Computed values

Compound; Space group; System; Method; Result; measured
Cd2In; No. 139; -; GGA-PBE; "electronic DOS in a window of about ±0.2 eV centered on the Fermi energy 0.356 states/eV per atom; Fermi-surface average of vF 12.07 10⁵ m/s"; -
rutile CrO2; P42/mnm; -; PW91; "electronic DOS in a window of about ±0.2 eV centered on the Fermi energy 0.213 states/eV per atom; degree of spin polarisation around EF 100 %; maximum site-projected spin moment 2.062 μ_B"; -
AuIn; No. 166; -; PBE+D3(BJ); "electronic DOS in a window of about ±0.2 eV centered on the Fermi energy 0.353 states/eV per atom; Fermi-surface average of vF 12.80 10⁵ m/s; energy difference ΔE with respect to the Cmmm phase -5.65 meV atom⁻¹"; -
HfNbO4; No. 166; -; LAK; electronic DOS in a window of about ±0.2 eV centered on the Fermi energy 0.986 states/eV per atom; -
Fe2ZrSi2; No. 139; +2.4% isotropic strain within the (001) plane; LDA; electronic DOS in a window of about ±0.2 eV centered on the Fermi energy 0.611 states/eV per atom; -
Zn3SeTe2; Immm; -; GGA-PBEsol; electronic DOS in a window of about ±0.2 eV centered on the Fermi energy 0.371 states/eV per atom; -
MnGaGe; No. 129; -0.5% isotropic strain within the (100) plane; LDA; "electronic DOS in a window of about ±0.2 eV centered on the Fermi energy 0.485 states/eV per atom; degree of spin polarisation around EF 22.20 %; maximum site-projected spin moment 2.453 μ_B"; unstrained MnGaGe (Cu2Sb type, P4/nmm): ordered moment 1.66 μB (for Mn, M(I) site)
Ta3Hf2N5; No. 38; -; optB88-vdW; electronic DOS in a window of about ±0.2 eV centered on the Fermi energy 0.472 states/eV per atom; -
Mg2SnPBr3; No. 123; -; LDA; electronic DOS in a window of about ±0.2 eV centered on the Fermi energy 0.147 states/eV per atom; -
MoTl2B2; No. 44; -; LDA; electronic DOS in a window of about ±0.2 eV centered on the Fermi energy 0.380 states/eV per atom; -
In5N2P3; No. 8; -2% isotropic strain within the (11-20) plane; TPSS; electronic DOS in a window of about ±0.2 eV centered on the Fermi energy 0.074 states/eV per atom; -
L12 MnNi3; -; -; WC; "electronic DOS in a window of about ±0.2 eV centered on the Fermi energy 1.150 states/eV per atom; Fermi-surface average of vF 2.364 10⁵ m/s; degree of spin polarisation around EF 14.21 %; maximum site-projected spin moment 2.961 μ_B"; ordered moment 3.5 μB (for Mn, neutron diffraction)
R8 germanium; -; -; GGA-PBEsol; "electronic DOS in a window of about ±0.2 eV centered on the Fermi energy 0.133 states/eV per atom; shear modulus (VRH average) 43.84 GPa; VRH Young's modulus 107.1 GPa; C11 131.0 GPa; C12 38.65 GPa; C13 34.12 GPa"; Ge (Fd-3m): shear modulus 54.5 GPa (isotropic aggregate from single-crystal elastic data), Young's modulus 128 GPa
SrCaRu2O6; I-42m; at 8 GPa; LDA; "electronic DOS in a window of about ±0.2 eV centered on the Fermi energy 0.801 states/eV per atom; degree of spin polarisation around EF -10.92 %; maximum site-projected spin moment 0.574 μ_B"; -
MgNi2In; No. 225; constrained to the MgAg2In lattice; GGA-PBE; "electronic DOS in a window of about ±0.2 eV centered on the Fermi energy 0.823 states/eV per atom; Fermi-surface average of vF 4.617 10⁵ m/s; maximum site-projected spin moment 0.000 μ_B"; -
AgCuIn; No. 156; -; r²SCAN; electronic DOS in a window of about ±0.2 eV centered on the Fermi energy 0.211 states/eV per atom; -
RuCoSi4; No. 123; under 12 GPa pressure; GGA-PBEsol; electronic DOS in a window of about ±0.2 eV centered on the Fermi energy 0.373 states/eV per atom; -
CuNiTe2; No. 166; -; GGA-PBEsol; "electronic DOS in a window of about ±0.2 eV centered on the Fermi energy 0.635 states/eV per atom; Fermi-surface average of vF 6.488 10⁵ m/s"; -
In4Se3; R-3m; -; SCAN; electronic DOS in a window of about ±0.2 eV centered on the Fermi energy 0.407 states/eV per atom; -
Hf2Ti2VSi3; No. 6; +1.5% isotropic strain within the (010) plane; GGA-PBE; "electronic DOS in a window of about ±0.2 eV centered on the Fermi energy 0.683 states/eV per atom; degree of spin polarisation around EF 1.66 %; maximum site-projected spin moment 0.473 μ_B; strain energy per atom 4.350 meV atom⁻¹; avg. in-plane stress (+ = tension) 2.703 GPa"; -
Sr2TiCrO6; No. 123; -; r²SCAN; "electronic DOS in a window of about ±0.2 eV centered on the Fermi energy 0.316 states/eV per atom; degree of spin polarisation around EF 100 %; maximum site-projected spin moment 1.671 μ_B"; -
CsCl-type LiAg; Pm-3m; -; r²SCAN; electronic DOS in a window of about ±0.2 eV centered on the Fermi energy 0.281 states/eV per atom; -
Pt2CoNi; No. 119; constrained to the Fe2CoNi lattice; GGA-PBE; "electronic DOS in a window of about ±0.2 eV centered on the Fermi energy 1.265 states/eV per atom; Fermi-surface average of vF 2.912 10⁵ m/s; degree of spin polarisation around EF -9.74 %; maximum site-projected spin moment 1.409 μ_B"; -
MnCoAl2; No. 123; -; optB88-vdW; "electronic DOS in a window of about ±0.2 eV centered on the Fermi energy 0.648 states/eV per atom; Fermi-surface average of vF 3.194 10⁵ m/s; degree of spin polarisation around EF -61.91 %; maximum site-projected spin moment 1.514 μ_B"; -
IrPtAgAl; No. 99; -; vdW-DF-C09; "electronic DOS in a window of about ±0.2 eV centered on the Fermi energy 0.661 states/eV per atom; Fermi-surface average of vF 4.699 10⁵ m/s"; -
monoclinic titanium monoxide; -; +2% isotropic strain within the (001) plane; LDA; "electronic DOS in a window of about ±0.2 eV centered on the Fermi energy 0.350 states/eV per atom; strain energy per atom 11.17 meV atom⁻¹; avg. in-plane stress (+ = tension) 8.303 GPa"; -
TiCo; No. 187; -; LAK; "electronic DOS in a window of about ±0.2 eV centered on the Fermi energy 1.326 states/eV per atom; Fermi-surface average of vF 2.267 10⁵ m/s"; -
KSrNbTaO6; F-43m; -; r²SCAN; electronic DOS in a window of about ±0.2 eV centered on the Fermi energy 0.174 states/eV per atom; -
PdGeAs; No. 216; constrained to the NiGeAs lattice; LDA (VWN); "electronic DOS in a window of about ±0.2 eV centered on the Fermi energy 0.473 states/eV per atom; Fermi-surface average of vF 7.358 10⁵ m/s"; -
CoAgAl2; No. 123; ε_biax = -3% in the (001) plane, all other strains zero; WC; "electronic DOS in a window of about ±0.2 eV centered on the Fermi energy 0.357 states/eV per atom; degree of spin polarisation around EF 14.87 %; maximum site-projected spin moment 0.433 μ_B"; -
ZrPdTe2S2; P2/m; -; r²SCAN; electronic DOS in a window of about ±0.2 eV centered on the Fermi energy 0.237 states/eV per atom; -
Pd3Cu3Ge2; No. 166; under 4 GPa pressure; r²SCAN; electronic DOS in a window of about ±0.2 eV centered on the Fermi energy 0.350 states/eV per atom; -